Simulation summary

rhombohedral InGa6Sb7 in R3m | r2SCAN | lattice constant a: 4.379 Å | unit-cell parameter c: 75.18 Å
trigonal Co7NiCu4 in P3m1 | r2SCAN | lattice constant a: 2.478 Å | unit-cell parameter c: 24.60 Å
YAu2Si2 in I4/mmm, In substituting for Si, 1 in 10 | r2SCAN | lattice constant a: 4.291 Å | unit-cell parameter c: 10.24 Å | mean dopant-site bond length (CN = 5): 2.693 Å | volume change per atom: 2.478 %
tetragonal CuHf2Bi3 in P-4m2 | r2SCAN | lattice constant a: 4.026 Å | unit-cell parameter c: 8.715 Å
WCr4Ga in F-43m, Mo substituting for Cr, 1 in 16 | r2SCAN | lattice constant a: 6.755 Å | mean dopant-site bond length (CN = 6): 2.443 Å | volume change per atom: 1.797 %
monoclinic Ca2SiO4 in C2/c | HSE06 | lattice constant a: 5.755 Å | cell length b: 11.07 Å | unit-cell parameter c: 6.582 Å | ρ_calc: 2.994 g/cc | mean distance to the closest neighbouring atom: 1.829 Å | ∠(a, c) of the conventional cell: 114.3 °; vs measured: Ca2SiO4 (monoclinic (belite), P21/c): density 3.28 g/cm³
cubic Ta15Ru in Pm-3m | r2SCAN | lattice constant a: 6.568 Å
monoclinic CdHgSSe in Cm, As(S) defect (site 1 of 4), 1/8 substitution | r2SCAN | lattice constant a: 28.13 Å | cell length b: 4.283 Å | unit-cell parameter c: 7.341 Å | mean dopant-site bond length (CN = 4): 2.578 Å | volume change per atom: 0.570 %
monoclinic HfW3Mo4N8 in Pm, C(N) defect (site 5 of 8), 6.25% C doping | r2SCAN | lattice constant a: 5.049 Å | cell length b: 2.883 Å | unit-cell parameter c: 11.37 Å | mean dopant-site bond length (CN = 6): 2.181 Å | volume change per atom: 0.465 %
rhombohedral Sn4S6SeTe in R3m | r2SCAN | lattice constant a: 7.658 Å | unit-cell parameter c: 18.03 Å
tetragonal TiRh2Ni in P4/mmm | r2SCAN | lattice constant a: 3.826 Å | unit-cell parameter c: 3.589 Å
hexagonal Mn3Ge in P63/mmc | PBEsol | lattice constant a: 5.086 Å | unit-cell parameter c: 4.106 Å; vs measured: a = 5.36, c = 4.32 Å (hexagonal DO19)
tetragonal La2AuGa7 in P-4m2 | r2SCAN | lattice constant a: 4.405 Å | unit-cell parameter c: 10.49 Å
Ta3Mo2 in R-3m | r2SCAN | lattice constant a: 4.524 Å | unit-cell parameter c: 14.32 Å
monoclinic BaAgI3 in C2/m | PBEsol | lattice constant a: 14.71 Å | cell length b: 10.45 Å | unit-cell parameter c: 5.079 Å
M-YTaO4, Mo(Ta) defect, 25% Mo doping | HSE06 | lattice constant a: 6.960 Å | cell length b: 10.97 Å | unit-cell parameter c: 5.044 Å | mean dopant-site bond length (CN = 4): 1.864 Å | volume change per atom: -0.199 %
orthorhombic La2RhIn8 in Cmmm, Hg(In) defect (site 1 of 3), 1/24 substitution | r2SCAN | lattice constant a: 6.661 Å | cell length b: 6.691 Å | unit-cell parameter c: 12.42 Å | mean dopant-site bond length (CN = 12): 3.367 Å | volume change per atom: -0.143 %
2H-NbSe2, Fe(Nb) defect, 1/8 substitution | r2SCAN+rVV10 (remark: doubtful: the cells may be in different spin or electronic states, so their differences needn't come from the stated change) | lattice constant a: 3.447 Å | volume change per atom: -1.375 %
tetragonal Pd12AgSn3 in P4/mmm, Pb(Sn) defect (site 1 of 2), 1/6 substitution | r2SCAN | lattice constant a: 4.021 Å | unit-cell parameter c: 15.83 Å | mean dopant-site bond length (CN = 12): 2.864 Å | volume change per atom: 0.661 %
CaSiN2 in I-42d, Ge substituting for Si, 1 in 16 | HSE06 | lattice constant a: 5.228 Å | unit-cell parameter c: 7.055 Å | mean dopant-site bond length (CN = 4): 1.851 Å | volume change per atom: 0.637 %
cubic ordered Mg0.75Hg0.25Te in P-43m, Sb(Te) defect, 1/16 substitution | r2SCAN | lattice constant a: 6.494 Å | mean dopant-site bond length (CN = 4): 2.774 Å | volume change per atom: 0.118 %
hexagonal Zr2N2Se in P63/mmc | HSE06 | lattice constant a: 3.638 Å | unit-cell parameter c: 13.20 Å | ρ_calc: 6.353 g/cc | mean distance to the closest neighbouring atom: 2.295 Å | shortest interatomic distance: 2.143 Å; vs measured: a = 3.64, c = 13.164 Å
tetragonal Ti4CoGe3 in I4/mcm | r2SCAN | lattice constant a: 9.763 Å | unit-cell parameter c: 4.985 Å | ρ_calc: 6.546 g/cc | mean distance to the closest neighbouring atom: 2.518 Å | shortest interatomic distance: 2.418 Å
monoclinic W4B3 in C2/m | r2SCAN | lattice constant a: 11.34 Å | cell length b: 3.087 Å | unit-cell parameter c: 4.686 Å | ρ_calc: 15.84 g/cc | mean distance to the closest neighbouring atom: 2.057 Å | ∠(a, c) of the conventional cell: 100.9 °
tetragonal Sr4Zn in I4/mmm | r2SCAN | lattice constant a: 4.041 Å | unit-cell parameter c: 27.34 Å | ρ_calc: 3.093 g/cc | mean distance to the closest neighbouring atom: 3.660 Å | avg. distance from Zn to its 8 NNs: 3.405 Å
rhombohedral YTi6Sn4 in R-3m | r2SCAN | lattice constant a: 5.766 Å | unit-cell parameter c: 22.82 Å | ρ_calc: 6.454 g/cc | mean distance to the closest neighbouring atom: 2.858 Å | shortest interatomic distance: 2.829 Å
tetragonal Y2ScAg in P4/mmm, Ta(Sc) defect, 1/8 substitution | r2SCAN | lattice constant a: 3.519 Å | unit-cell parameter c: 8.429 Å | mean dopant-site bond length (CN = 12): 3.337 Å | volume change per atom: -1.962 %
tetragonal CaNi4Si6 in I-42m, Sn(Si) defect (8-fold site), 1/18 substitution | r2SCAN | lattice constant a: 6.134 Å | unit-cell parameter c: 8.393 Å | mean dopant-site bond length (CN = 8): 2.673 Å | volume change per atom: 2.289 %
ScSbSe3, Cd substituting for Sb in a sheet, 1 in 4 | r2SCAN | lattice constant a: 3.918 Å | cell length b: 6.990 Å | thickness t measured between outermost atomic centres: 6.543 Å | mean dopant-site bond length (CN = 3): 2.590 Å | relative change in area per atom: -0.438 %
Sc4NiCu2Ga in R-3m | r2SCAN | lattice constant a: 4.588 Å | unit-cell parameter c: 22.42 Å
monoclinic SrPt3P in C2/m, La(Sr) defect, 1/6 substitution | r2SCAN | lattice constant a: 8.277 Å | cell length b: 8.274 Å | unit-cell parameter c: 5.409 Å
rhombohedral BaSb2B2O7 in R32, Al(B) defect, 1/6 substitution | r2SCAN | lattice constant a: 5.154 Å | unit-cell parameter c: 22.34 Å | mean dopant-site bond length (CN = 4): 1.742 Å | volume change per atom: 3.531 %